Zn5S4Te (space group R3m, no. 160), under 4.5 GPa pressure; PBEsol; mean atomic volume: 19.7 A^3/atom
Ga5N2P3 (space group R3m); HISS; mean atomic volume: 16.2 A^3/atom
Ag2InAlS2Se2 (space group P1, no. 1); LDA; mean atomic volume: 23.2 A^3/atom
Y2Rh4AlGa3 (space group Amm2, no. 38); r2SCAN; mean atomic volume: 17.7 A^3/atom
NiCo2SiGe (space group P-6m2, no. 187), under 3 GPa pressure; r2SCAN; mean atomic volume: 11.8 A^3/atom
NaAgCdS2 (space group P3m1); AM05; mean atomic volume: 21.6 A^3/atom
ScBi2SbS6 (space group P1, no. 1), uniaxial strain ε = -2.4% along [001]; r2SCAN; mean atomic volume: 26.2 A^3/atom
YSc2In3Te6 (space group C2/m, no. 12); SevenNet-0 (machine-learned potential); mean atomic volume: 32.7 A^3/atom
SnTaF6 (space group Fm-3m, no. 225); PET-OMat-S (machine-learned potential); mean atomic volume: 21.8 A^3/atom
MgV2O6 (space group C2/m); MACE-MPA-0 (machine-learned potential); mean atomic volume: 14.3 A^3/atom; vs measured: volume 11.28 Å³/atom (diffraction)
CaYRh2 (space group Fm-3m, no. 225); HSE12s+SOC; mean atomic volume: 19.5 A^3/atom
In4AlAs2NSb2 (space group Cm, no. 8); r2SCAN; mean atomic volume: 26.0 A^3/atom